Calculated properties

compound  space group  functional  bulk modulus K [GPa]  expt.
AgSbSiO5  Pnna, No. 52  DFT (r2SCAN)  98  -
Pb2TiOF6  P1  DFT (r2SCAN)  44  -
Mg2ZnF6  P4_2/mnm, No. 136  DFT (r2SCAN)  109  -
LiBa3AlSb2Se2  P2/m, No. 10  DFT (r2SCAN)  38  -
Nd3BeAlS7  P6_3, No. 173  DFT (r2SCAN)  61  -
Bi10MnTe7  P-3m1, No. 164  r²SCAN+rVV10  37  -
Zr20Cd7Ga5N12  P3m1, No. 156  DFT (r2SCAN)  138  -
NbFeSn  P-62m, No. 189  DFT (r2SCAN)  142  -
zirconium trisulphide (ZrS3)  P2_1/m, No. 11  r²SCAN+rVV10  43  -
CuHf2BTe2  P3m1  DFT (r2SCAN)  100  -
CsCuMo3O10  P2_1/m, No. 11  r²SCAN+U  59  -
full-Heusler Ru2VGa  -  r²SCAN+rVV10  268  -
BeHfO3  Pnma, No. 62  DFT (r2SCAN)  200  -
K16Cd8Te15  C2, No. 5  r²SCAN+rVV10  17  -
strontium chromite (SrCrO3)  P4/mmm, No. 123  r²SCAN+U  188  SrCrO3 (perovskite, Pm-3m): bulk modulus = 178 GPa (298 K, high-pressure x-ray diffraction)
Nd2O2(CN2)  P-3m1  r²SCAN+D4  119  -
TaCoB2  Pnma, No. 62  DFT (r2SCAN)  314  -
GeSi6N4  P2_1, No. 4  DFT (r2SCAN)  132  -
RbBiF4  R-3m  r²SCAN+U  50  -
BaSrSi2N4  Cmc21  r²SCAN+rVV10  112  -
Hg5Cd31Te28Se8  P-4m2, No. 115  r²SCAN+rVV10  42  -
Ba4Tb8Rh14Ir9  P2/m  DFT (r2SCAN)  129  -
Cu2GeTeSe2  Imm2, No. 44  DFT (r2SCAN)  63  -
Ba5Sc2Sn2O11F2  I4/mmm, No. 139  DFT (r2SCAN)  119  -
titanium(IV) oxide-II  Pbcn, No. 60  DFT (r2SCAN)  229  bulk modulus = 258 GPa (powder)
KHf6N8  P-3m1  r²SCAN+rVV10  112  -
Cd5Sn3Ge2N10  Pna2_1, No. 33  DFT (r2SCAN)  142  -
MoPt5Si  P4/mmm, No. 123  DFT (r2SCAN)  244  -
GeNb2MoS6  P6_322, No. 182  DFT (r2SCAN)  74  -
Li16Ni4MoO4(PO4)7  P1  r²SCAN+U  50  -
Ag2CdSiTe2Se2  C2, No. 5  r²SCAN+rVV10  45  -
Mg3In2Si3O12  P2_1/c, No. 14  DFT (r2SCAN)  117  -